First-principles data

compound  space group  case  functional  E_form [eV per atom]  experiment
Y4Ga2O  I4/mmm  -  r²SCAN  -1.3  -
RbLaNb2O7  P4/mmm  -  r²SCAN  -3.1  -
Ni7PtSi8  P-1  -  r²SCAN  -0.5  -
GdVO4  I41/amd  -  r²SCAN  -3.3  -
Mg2Rh5AlB2  P4/mbm  -  r²SCAN  -0.8  -
Ba3MgTaNbO9  P3m1  -  r²SCAN  -3.3  -
InN  F-43m  -  r²SCAN  -0.1  InN (P63mc): formation enthalpy -4.8 kcal/mol (298 K)
Ti3V2Ge3  P6_3/mcm  -  GGA-PBEsol  -0.7  -
ThBC  P4_122  -  r²SCAN+rVV10  -0.6  -
Pr3Rh2Tl3  P-62m  -  r²SCAN  -0.6  -
ReB2-type MnB2  -  no spin  r²SCAN  -0.2  MnB2 (P6/mmm): formation enthalpy -94.14 kJ/mol (298 K)
Cd4Te2SeS  I-4  -  r²SCAN  -0.7  -
Nb3Te4  P6_3/m  -  r²SCAN+rVV10  -0.6  -
YTa2N4  Pnma  -  r²SCAN  -1.5  -
double perovskite Ba2YSbO6  Fm-3m  -  r²SCAN  -3.0  -
zincblende GeSi  -  -  r²SCAN  0.0  -
rocksalt CaO  -  -  r²SCAN+rVV10  -3.3  formation enthalpy -634.9 kJ/mol (cubic, 298 K)
M-LiTa3O8  -  -  r²SCAN  -3.0  -
Zr5MoZn4  P4/mmm  -  r²SCAN  -0.3  -
LiGeSe2  P-1  -  r²SCAN  -0.7  -
TiW  Cmmm  -  r²SCAN  0.0  -
α-GaO(OH)  Pnma  -  r²SCAN+rVV10  -1.8  formation enthalpy -705.1 kJ/mol, or -1.827 eV/atom (powder, from solubility measurements and heat-capacity entropy)
tetragonal Mo2B  I4/mcm  -  r²SCAN  -0.3  formation enthalpy -106.8 kJ/mol (tetragonal)
rocksalt NbC  Fm-3m  -  r²SCAN  -0.6  formation enthalpy -140.6 kJ/mol (fcc, 298 K)